With DFT-PBE, we obtain for Ge2Si3Sn [P3m1] (+2% uniaxial strain along [1-100], other dimensions held) a computed bandgap energy of 0.0 eV.
With DFT-r2SCAN, we obtain for α-quartz GeO2 [P3121] a computed bandgap energy of 4.1 eV. Measurements on it find a band gap of 6.6 eV (hexagonal, quartz type).
With PBE0@PBE, we obtain for MgO2Zn [Pmc21] a computed bandgap energy of 4.5 eV. In the lab, MgO2Zn (alloy, P63mc) shows a band gap of 4.5 eV (film).
With MS2, we obtain for Ni2AgAl [Fm-3m] (on the lattice of Ni2GaAl) a computed bandgap energy of 0.0 eV.
With WC, we obtain for B2Co2FeNi [Fmm2] (-1% biaxial strain in the (100) plane) a computed bandgap energy of 0.0 eV.
Calculations on AsIn2P [P-4m2] (+2.25% uniaxial strain along [001]) with revPBE+D3(BJ) yield a computed bandgap energy of 0.2 eV.
Calculations on PbSeTeZn [R3m] with r2SCAN0 yield a computed bandgap energy of 2.2 eV.
With HSE06@PBE, we obtain for low cristobalite (silica) (+2.4% biaxial strain in the (001) plane, other dimensions held) a computed bandgap energy of 7.2 eV. In experiments on unstrained SiO2 (phase not stated), the band gap is 9.0 eV (indirect).
With B3LYP, we obtain for lead zirconate [Pm-3m] (on the lattice of PbTiO3) a computed bandgap energy of 4.0 eV.
With DFT (LDA), we obtain for CNbSiW [Pmm2] a computed bandgap energy of 0.0 eV.
With DFT-r2SCAN, we obtain for Ge6PbSi4Sn [Pm] (-4.5% biaxial strain in the (010) plane) a computed bandgap energy of 0.0 eV.
Calculations on HfO8Ti3 [C222] with DFT (LDA) yield a computed bandgap energy of 2.2 eV.